Calculated properties

According to LDA, Pt3Pd4NiSi8 (platinum palladium nickel silicide) (Pm, no. 6) (uniaxially strained by -1.5% along [100]) has a longest Pt–X distance (X = first-shell neighbor) of 2.894 Å and an average lateral strain of 0.526 %.
At the MACE-MPA-0 (machine-learned potential) level, ScVSi2 (scandium vanadium silicide) (Pmma, no. 51) shows a VRH shear modulus G of 14.80 GPa, a VRH-averaged elastic modulus E of 42.48 GPa, a Poisson's ratio from the Hill-averaged bulk and shear moduli of 0.435, a v_L (polycrystal) of 5.517 km s⁻¹, a v_t (polycrystal) of 1.871 km s⁻¹ and a Debye characteristic temperature from elastic data of 257.3 K.
At the PBEsol level, YBiV2O8 (yttrium bismuth vanadium oxide) (I-4m2, no. 119) (ε_biax = +3% in the (110) plane, all other strains zero) shows an average in-plane stress (tensile positive) of 8.133 GPa.
According to PW91, BaTiS3 (P3m1) has an electron effective mass m* of 0.85 m₀.
According to SevenNet-0 (machine-learned potential), θ-TaN (P-6m2, no. 187) ((0001) biaxial strain, ε = +1.5%) has a V/N of 11.2 A^3/atom. In experiments on unstrained TaN (P-6m2), the volume is 10.78 Å³/atom (diffraction).
At the LDA level, RuRhCo2 intermetallic (P3m1, no. 156) ((0001) biaxial strain, ε = -1.5%) shows a V/N of 11.5 A^3/atom.
At the PBE level, Sr3Co2Au6Sn3 intermetallic (C2/m, no. 12) shows a heat of formation of -0.35 eV atom⁻¹.
According to SevenNet-l3i5 (machine-learned potential), FeCoSn2 intermetallic (P21, no. 4) has a lowest Γ-point phonon frequency excluding acoustic modes (imaginary reported as negative) of 92.84 cm⁻¹.
According to PBE, SnS (tin sulfide) (P63mc, no. 186) (remark: doubtful: it includes the strain energy of another functional's geometry) has an energy per atom referenced to the Pnma structure of 132.2 meV/atom.
At the MACE-MPA-0 (machine-learned potential) level, MgCd3Zn4O8 (magnesium cadmium zinc oxide) (P3m1, no. 156) shows a VRH shear modulus G of 28.91 GPa, a VRH-averaged elastic modulus E of 79.39 GPa, a single-crystal elastic constant C11 of 140.7 GPa, a single-crystal elastic constant C12 of 80.60 GPa, a single-crystal elastic constant C13 of 79.43 GPa and a single-crystal elastic constant C33 of 182.3 GPa.
At the PBE level, wurtzite ZnSe (P63mc, no. 186) (ε_biax = +3% in the (0001) plane, all other strains zero) shows an orientationally averaged effective hole mass (harmonic average) of 0.200 m₀, an energy relative to the unstrained structure of 15.63 meV/atom and an average in-plane stress (tensile positive) of 3.508 GPa. Experiment gives unstrained ZnSe (zincblende, F-43m) a hole mass of 0.6 m_e.
According to PBEsol, Fe4Co3Ni intermetallic (Pmm2, no. 25) ((010) biaxial strain, ε = -1%) (remark: doubtful) has an energy relative to the unstrained structure of 3.380 meV/atom.